With PBE+U, we obtain for Rb4Fe3ZnF12 in R-3m an E_form of -2.77 eV per atom. With HSE06, we obtain for ScInGa2O6 in #146 (uniaxially strained by -3.6% along [1-100]) a calculated min. direct gap of 4.583 eV. Calculations on CaCu5 in P6/mmm (+1% biaxial strain in the (0001) plane) with PBEsol yield an average volume per atom of 14.7 Å^3/atom. With HSE06, we obtain for InAlAsSb in #25 (ε_biax = +1% in the (001) plane) a calculated min. direct gap of 0.584 eV. Calculations on HfTiCu2Ge2 in Cmcm with PBE yield an E_form of -0.46 eV per atom. With PBE, we obtain for GeScInTe4 in Cmme an E_form of -0.46 eV per atom. Calculations on MgAl2O4 in Imma (+1.2% biaxial strain in the (010) plane) with PBE0@PBE yield a calculated min. direct gap of 6.906 eV. Calculations on TaWTiN3 in #190 with r2SCAN (remark: doubtful: it includes the strain energy of another functional's geometry) yield an energy relative to the P-6 ordering of -9.848 meV per atom. Calculations on InPS4 in I-4 (+1% biaxial strain in the (001) plane) with LDA yield an average volume per atom of 22.6 Å^3/atom. In experiments on unstrained InPS4 (I-4), the volume is 23.87 Å³/atom (diffraction). With PBEsol, we obtain for TaSiCSn in #25 an E_form of 0.53 eV per atom. Calculations on pentaniobium trisilicide (Nb5Si3) in #140 (+3% biaxial strain parallel to (001), zero out-of-plane strain) with PBEsol yield an average nearest-neighbor distance of 2.606 Å, a shortest Nb–neighbor distance in the first coordination shell of 2.620 Å and a longest center-to-vertex distance in the Nb coordination polyhedron of 3.282 Å. Calculations on WMo6CrN8 in #6 (ε_biax = +1% in the (001) plane) with LDA yield an average volume per atom of 9.6 Å^3/atom. With r2SCAN, we obtain for VSi3C4 in #156 an average volume per atom of 10.7 Å^3/atom. Calculations on a freestanding sheet of MgZnAsCl (in-plane ε_xx = ε_yy = +1%) with HSE06 yield a calculated min. direct gap of 1.996 eV. Calculations on Rh2NiAgAl12 in #139 (at 6 GPa) with r2SCAN yield an average volume per atom of 14.3 Å^3/atom. With PBE0@PBE, we obtain for In3Ga2AlP6 in P3m1 a calculated VBM–CBM gap of 2.23 eV.